Simulation summary

| Compound | Symmetry | Case | measured | Functional | Result |
|---|---|---|---|---|---|
| In3GaSe2S2 | P3m1 | under -3% of biaxial strain in the (0001) plane | - | PBE+D3(BJ) | cell parameter a 3.770 Å; c-axis length 16.60 Å |
| Al4SiO8 | C2/m | - | Al4SiO8 (mullite, orthorhombic, Pbam): density 3.124 g/cm³ (298 K) | DFT-PBE | cell parameter a 11.90 Å; cell length b 2.884 Å; c-axis length 9.116 Å; ρ_calc 3.442 g/cc; nearest-neighbor distance averaged over all atoms 1.779 Å; lattice angle β of the conventional cell 125.5 deg |
| TaW2N3 | R32 | - | - | DFT (r2SCAN) | cell parameter a 5.008 Å; c-axis length 8.644 Å |
| monoclinic TaNbO5 | C2/m, monoclinic | - | - | DFT (r2SCAN) | cell parameter a 7.681 Å; cell length b 7.720 Å; c-axis length 6.823 Å; ρ_calc 6.064 g/cc; nearest-neighbor distance averaged over all atoms 1.928 Å; lattice angle β of the conventional cell 106.7 deg |
| monoclinic Hf5N5O2 | C2/m, monoclinic | - | - | DFT (r2SCAN) | cell parameter a 10.35 Å; cell length b 3.051 Å; c-axis length 9.062 Å |
| shandite Co3Sn2S2 | - | - | a = 5.372, c = 13.197 Å (powder neutron diffraction at room temperature) | DFT-PBE | cell parameter a 5.390 Å; c-axis length 13.15 Å |
| MgSnSb2 | R3m | Bi substituting for Sn, 1 in 7 | - | DFT (r2SCAN) | cell parameter a 4.665 Å; c-axis length 22.38 Å; ⟨d⟩ from the doped site to its 4 NNs 3.043 Å; relative variation of the volume per atom 0.977 % |
| trigonal Be2YTaSi2 | P-3m1, trigonal | - | - | DFT-PBEsol | cell parameter a 3.707 Å; c-axis length 7.303 Å; ρ_calc 6.572 g/cc; nearest-neighbor distance averaged over all atoms 2.355 Å; closest atom–atom distance 2.144 Å |
| tetragonal ordered Zr0.2Ti0.8N | I4/m, tetragonal | - | - | DFT-PBEsol | cell parameter a 6.772 Å; c-axis length 4.297 Å; ρ_calc 5.944 g/cc; nearest-neighbor distance averaged over all atoms 2.083 Å; closest atom–atom distance 2.067 Å |
| CoCuAl | F-43m | - | - | DFT-PBEsol | cell parameter a 5.464 Å |
| wurtzite AlN | P63mc | - | a = 3.11, c = 4.979 Å (hexagonal), density 3.255 g/cm³ (ceramic, 98-99.8% purity) | DFT-PBEsol | cell parameter a 3.115 Å; c-axis length 4.989 Å; ρ_calc 3.248 g/cc; nearest-neighbor distance averaged over all atoms 1.893 Å; closest atom–atom distance 1.893 Å |
| trigonal Cs4WSeO6 | P3, trigonal | - | - | DFT (LDA) | cell parameter a 6.565 Å; c-axis length 7.875 Å |